First-principles data

When beta-molybdenum digermanide (+1.6% uniaxial strain along [110]) is calculated with MACE-MPA-0 (machine-learned potential), the mean atomic volume is 15.9 Å³ per atom. Experimentally, unstrained MoGe2 (Pnma) has a volume of 15.65 Å³/atom (diffraction).
When AsOF (Cc) (+3% biaxial strain in the (100) plane, other dimensions held) is calculated with PBEsol+D3, the calculated minimum vertical band gap is 4.260 eV.
We ran HSE06+D3(BJ) on C5H6IN3O2 (P212121) (at 0.5 GPa) and found that its electron effective mass m* is 5.65 m0.
We ran PBEsol on MnFe8Pd3 (Pmmm) and found that its N(E) within ~0.4 eV of EF is 0.929 states/eV per atom, its spin polarization near EF is -44.42 %, its GH is 67.13 GPa, its Young's modulus E in the Hill approximation is 180.1 GPa, its max. atomic spin moment ms is 3.384 μB and its νH is 0.341.
We ran HSE06 on kesterite ZnCu2GeSe4 and found that its formation enthalpy is -0.51 eV atom⁻¹.
When Mg2SeTe (Pmn21) (Pm order with 50% unlike pairs) is calculated with r2SCAN (remark: doubtful: a label or description may not fit the structure that was computed), the ΔE relative to the P3m1 configuration is -6.477 meV/atom.
We ran PET-OMAD-S (machine-learned potential) on Zn2Pb3SnS6 (P3m1) and found that its formation enthalpy is -0.49 eV atom⁻¹.
When Na4BaAs2 (R-3m) (+3% biaxial strain in the (10-10) plane) is calculated with HSE06, the calculated minimum vertical band gap is 0.993 eV, the hole effective mass mh* harmonically averaged over directions is 0.320 m0, the strain energy is 8.038 meV/atom and the mean biaxial stress (tension positive) is 1.511 GPa.
When Co2PdFe4 (I4mm) (-0.8% biaxial strain in the (110) plane) is calculated with EAM (force field), the mean atomic volume is 11.8 Å³ per atom.
We ran HSE06 on Ti4RuAu (P4/mmm) (remark: doubtful: it includes the strain energy of another functional's geometry) and found that its formation enthalpy is -0.50 eV atom⁻¹.
When Al2B4As3PSb2 (Cm) is calculated with TPSS, the calculated electronic band gap is 0.53 eV.
When BiSbSe3 (C2/m) is calculated with PET-OMAD-S (machine-learned potential) (remark: doubtful: it relaxed to a cell whose proportions differ from the given one's by over 8%), the formation enthalpy is -0.01 eV atom⁻¹.
When TaZr4W5 (P4/mmm) is calculated with HSE06, the compression modulus is 182 GPa.
We ran PBEsol on Mn2Cu3Ge (P63/mmc) (remark: not the ground state) and found that its 589 nm reflectivity is 59.85 %, its RI at 589 nm is 2.622, its imaginary refractive index (589 nm) is 3.606, its RI at 193 nm is 1.441 and its imaginary refractive index (193 nm) is 1.982.
When Hf3ZrSe3Te5 (P3m1) (at 3 GPa) is calculated with LDA, the calculated electronic band gap is 0.00 eV.
We ran MACE-MPA-0 (machine-learned potential) on Pb3Nb2ZrO9 (P-3m1) and found that its GH is 48.18 GPa, its Young's modulus E in the Hill approximation is 130.6 GPa, its single-crystal elastic constant C11 is 212.2 GPa, its single-crystal elastic constant C12 is 112.4 GPa, its single-crystal elastic constant C13 is 126.1 GPa and its single-crystal elastic constant C33 is 205.0 GPa.
When Hf6RhPb2 (P-62m) is calculated with SevenNet-0 (machine-learned potential), the formation enthalpy is -0.29 eV atom⁻¹.
We ran BLYP on manganese aluminum (P4/mmm) (+3% uniaxial strain along [110]) and found that its total magnetic moment per atom is 1.12 Bohr magnetons per atom.
When BaPbCl4 (P4/mmm) is calculated with PET-MAD-S 1.6 (machine-learned potential), the formation enthalpy is -2.19 eV atom⁻¹.
When Ti3NiTe6 (R-3) is calculated with r2SCAN, the mean atomic volume is 24.2 Å³ per atom.
When RhCuPt3 (I4mm) is calculated with PBEsol, the formation enthalpy is 0.02 eV atom⁻¹.
When BaNbS3 (Pm-3m) is calculated with HSE06, the mean atomic volume is 22.8 Å³ per atom.
We ran Stillinger-Weber (force field) on CdHgSSe (R3m) (remark: without LO-TO splitting) and found that its highest-frequency Γ mode without LO–TO splitting is 357 cm-1.
When Nb3VPt8 (Immm) is calculated with SevenNet-l3i5 (machine-learned potential), the formation enthalpy is -0.64 eV atom⁻¹.
When CsPH (C2/m) is calculated with PET-MAD-S 1.6 (machine-learned potential), the formation enthalpy is -0.42 eV atom⁻¹.
When BaAg2 (Imma) (on the lattice of BaZn2) is calculated with HLE17, the N(E) within ~0.4 eV of EF is 0.468 states/eV per atom.
When Li3SbSe4 (I4/mmm) is calculated with mBEEF, the N(E) within ~0.2 eV of EF is 0.587 states/eV per atom.
We ran SCAN on Pt8Al (I4/mmm) (remark: doubtful: it includes the strain energy of another functional's geometry) and found that its formation enthalpy is -0.39 eV atom⁻¹.
When Sc3Ti3Rh4In6 (Amm2) is calculated with MACE-MPA-0 (machine-learned potential), the formation enthalpy is -0.57 eV atom⁻¹.
When TaW2Ti4Nb2 (C2/m) is calculated with HSE06, the N(E) within ~0.2 eV of EF is 1.056 states/eV per atom.
When Mg3ZnO4 (Cmmm) (on the lattice of Mg3MnO4) is calculated with PBEsol, the electron effective mass m* is 0.29 m0.
We ran PBEsol on tetragonal yttrium pyrogermanate (remark: without LO-TO splitting) and found that its highest-frequency Γ mode without LO–TO splitting is 857 cm-1.